DFT results

As measured, Al2O3 (R-3c) has a volume of 8.47 Å³/atom (diffraction). We ran MACE-MPA-0 (machine-learned potential) on Al2O3 (C2/c) and found that its volume per atom is 12.0 Å3/atom.
When molybdenum(III) oxide (R-3c) is calculated with DFT-PBEsol, the volume per atom is 10.3 Å3/atom.
We ran hybrid DFT (HSE06) on CdIn2GeN4 (I-42m) and found that its volume per atom is 14.3 Å3/atom.
We ran SevenNet-0 (machine-learned potential) on Ga3AlP2As2 (Fmm2) and found that its volume per atom is 22.1 Å3/atom.
We ran DFT-PBEsol on InAgGa2S4 (I4/m) and found that its volume per atom is 21.3 Å3/atom.
When ScRh4 (I4/m) is calculated with DFT (r2SCAN), the volume per atom is 14.7 Å3/atom.
We ran MACE-MPA-0 (machine-learned potential) on Ta5TiWCo5 (Cm) (remark: not the ground state; doubtful: it relaxed to a cell whose proportions differ from the given one's by over 8%) and found that its volume per atom is 14.6 Å3/atom.
When KInS (Cmcm) is calculated with PET-OMAD-S (machine-learned potential), the volume per atom is 29.0 Å3/atom.
When Ni2Pt2Al5Si3 (Fmm2) is calculated with DFT (r2SCAN), the volume per atom is 15.2 Å3/atom.
When HfTiZr4Ga4 (P4/m) is calculated with PET-OMat-S (machine-learned potential), the volume per atom is 19.5 Å3/atom.
In the lab, BaSiF6 (R-3m) shows a volume of 13.08 Å³/atom (diffraction). When barium hexafluorosilicate (Fm-3m) is calculated with hybrid DFT (HSE06), the volume per atom is 19.7 Å3/atom.
We ran PET-OMat-S (machine-learned potential) on Sc8MnFeAl6 (I4/mmm) and found that its volume per atom is 18.4 Å3/atom.
When Ca2Sn2Se3S (I4/mmm) is calculated with DFT (r2SCAN), the volume per atom is 26.2 Å3/atom.
When WMo4Se10 (Cm) is calculated with r2SCAN+D3(BJ), the volume per atom is 20.5 Å3/atom.
We ran rev-vdW-DF2 on Ba3Pb5O8 (I4mm) (remark: doubtful: it relaxed to a cell whose proportions differ from the given one's by over 8%) and found that its volume per atom is 19.7 Å3/atom.
When Sn2Ge8Se5STe4 (Amm2) is calculated with DFT-PBEsol, the volume per atom is 24.5 Å3/atom.
We ran PET-OMAD-S (machine-learned potential) on Cu2ZnGeS2TeSe (P1) and found that its volume per atom is 20.8 Å3/atom.
We ran PET-OMat-S (machine-learned potential) on ZrCoCu2 (I4/mmm) and found that its volume per atom is 13.8 Å3/atom.
We ran hybrid DFT (HSE06) on CaPdPtAu4 (I-4m2) and found that its volume per atom is 18.7 Å3/atom.
We ran DFT (r2SCAN) on Ag2ZnAsSe2S2 (C2) and found that its volume per atom is 23.8 Å3/atom.
We ran DFT (r2SCAN) on La4Pd2Ag5 (P2/m) and found that its volume per atom is 25.0 Å3/atom.
When tetragonal SnTiO3 (P4mm) is calculated with DFT (r2SCAN), the volume per atom is 13.2 Å3/atom.
We ran DFT (r2SCAN) on HfTi2Si3 (C2) and found that its volume per atom is 15.5 Å3/atom.
When LaLuGa2O6 (R32) is calculated with DFT (r2SCAN), the volume per atom is 11.3 Å3/atom.